{"compound": "Li₂MnF₆", "space_group": "P4₂/mnm, No. 136", "system": "ε_biax = -2.4% in the (001) plane", "method": "PBE+U", "net magnetic moment μ [μB/atom]": 0.33}
{"compound": "Mg₄CuO₅", "space_group": "I4/m, No. 87", "method": "DFT-r2SCAN", "net magnetic moment μ [μB/atom]": 0.10}
{"compound": "HfVAsP", "space_group": "Imm2, No. 44", "method": "optB88-vdW", "net magnetic moment μ [μB/atom]": 0.17}
{"compound": "NiAs-type MnSe", "space_group": "P6₃/mmc, No. 194", "system": "ε_biax = +3% in the (0001) plane", "method": "PBE+U", "net magnetic moment μ [μB/atom]": 0.00}
{"compound": "bcc Fe", "system": "ε_biax = +3% in the (001) plane, all other strains zero", "measured": "unstrained Fe (Im-3m): saturation moment per atom = 2.221 μB", "method": "revTPSS", "net magnetic moment μ [μB/atom]": 2.27}
{"compound": "RuAg", "space_group": "P-6m2", "system": "on the lattice of CoAg", "method": "DFT-PBE", "remark": "doubtful", "net magnetic moment μ [μB/atom]": 0.00}
{"compound": "CsGaRe₂O₆", "space_group": "P4/mmm, No. 123", "system": "+1.12% shear deformation between [100] and [001]", "method": "RPBE", "net magnetic moment μ [μB/atom]": 0.03}
{"compound": "AgCoSn", "space_group": "I4/mmm", "method": "DFT-r2SCAN", "net magnetic moment μ [μB/atom]": 0.42}
{"compound": "CuCoPtNi", "space_group": "Pmmm, No. 47", "system": "ε_biax = -0.75% in the (100) plane", "method": "DFT-PBE", "net magnetic moment μ [μB/atom]": 0.66}
{"compound": "RuFeCSe", "system": "sheet", "method": "DFT-PBE", "net magnetic moment μ [μB/atom]": 0.32}
{"compound": "FePdNi₂", "space_group": "Pmm2, No. 25", "method": "DFT-PBEsol", "net magnetic moment μ [μB/atom]": 1.15}
{"compound": "Fe₂CoMo₃O₁₂", "space_group": "Cmm2, No. 35", "method": "PBE+U", "net magnetic moment μ [μB/atom]": 0.17}
{"compound": "Ti₂Rh₅Co₂Al₅", "space_group": "P4mm, No. 99", "method": "rev-vdW-DF2", "net magnetic moment μ [μB/atom]": 0.02}
{"compound": "YFeNi4Se8", "space_group": "F-43m", "system": "at 4.5 GPa", "method": "DFT-PBEsol", "net magnetic moment μ [μB/atom]": 0.05}
{"compound": "MnNiP", "space_group": "P6̄2m, No. 189", "method": "LAK", "net magnetic moment μ [μB/atom]": 1.14}
{"compound": "Sr₂HfRuO₆", "space_group": "C2/m, No. 12", "system": "ε_biax = +0.5% in the (100) plane", "method": "DFT-PBE", "net magnetic moment μ [μB/atom]": 0.20}
{"compound": "MnV₃F₁₄", "space_group": "C2/m, No. 12", "method": "DFT-r2SCAN", "net magnetic moment μ [μB/atom]": 0.22}
{"compound": "LiFeS₂O₈", "space_group": "C2/m, No. 12", "system": "ε_biax = +1.5% in the (100) plane, all other strains zero", "method": "DFT-PBEsol", "net magnetic moment μ [μB/atom]": 0.42}
{"compound": "L10 FeNi", "space_group": "P4/mmm", "system": "-3% uniaxial strain along [110], other dimensions held", "measured": "unstrained Fe0.5Ni0.5 (alloy, Fm-3m): saturation moment per atom = 1.69 μB (experimental value quoted from Swartzendruber et al.)", "method": "DFT-PBEsol", "net magnetic moment μ [μB/atom]": 1.53}
{"compound": "Sn₂HfRuO₆", "space_group": "Fm3̄m, No. 225", "method": "DFT-r2SCAN", "net magnetic moment μ [μB/atom]": 0.20}
{"compound": "La₂TiFeO₆", "space_group": "P4/mmm, No. 123", "method": "revPBE", "remark": "doubtful", "net magnetic moment μ [μB/atom]": 0.17}
{"compound": "FeBr₃", "space_group": "R3̄, No. 148", "method": "DFT-PBE", "remark": "not the ground state", "net magnetic moment μ [μB/atom]": 1.22}
{"compound": "ilmenite-type CoTiO₃", "method": "DFT-PBE", "net magnetic moment μ [μB/atom]": 0.60}
{"compound": "rutile VO₂", "space_group": "P4₂/mnm, No. 136", "system": "with the lattice vectors of TiO₂", "method": "DFT-r2SCAN", "net magnetic moment μ [μB/atom]": 0.33}
{"compound": "GdLuO3", "space_group": "P3m1", "system": "on the lattice of LaLuO3", "method": "DFT-PBE", "net magnetic moment μ [μB/atom]": 1.40}
{"compound": "Ba₂H₆CoO₆", "space_group": "P2₁/c, No. 14", "method": "DFT-r2SCAN", "net magnetic moment μ [μB/atom]": 0.20}
{"compound": "CoNb₂O₆", "space_group": "P4₂/mnm, No. 136", "method": "rSCAN", "net magnetic moment μ [μB/atom]": 0.33}
{"compound": "cubic perovskite SrFeO3", "space_group": "Pm-3m", "system": "spins alternating (001) planes", "measured": "SrFeO3 (Pm-3m): saturation moment per atom = 0.7 μB (in a saturating field, 4 K, pulsed-field magnetization along [111])", "method": "DFT-PBE", "net magnetic moment μ [μB/atom]": 0.00}
{"compound": "Mn₂SeTe", "space_group": "P3m1, No. 156", "method": "r2SCAN+rVV10", "remark": "not the ground state", "net magnetic moment μ [μB/atom]": 2.50}
{"compound": "KLaCrO₄", "space_group": "Cmmm, No. 65", "system": "collinear AFM, moments changing sign from one (001) plane to the next", "method": "DFT-PBEsol", "net magnetic moment μ [μB/atom]": 0.08}
{"compound": "PtMn", "space_group": "P4/mmm", "system": "at 10 GPa, started as P4/mmm", "method": "DFT-PBEsol", "net magnetic moment μ [μB/atom]": 2.13}
{"compound": "Fe₂CoPd", "space_group": "Amm2, No. 38", "system": "with the lattice vectors of Fe₂CoNi", "method": "DFT-PBE", "net magnetic moment μ [μB/atom]": 1.79}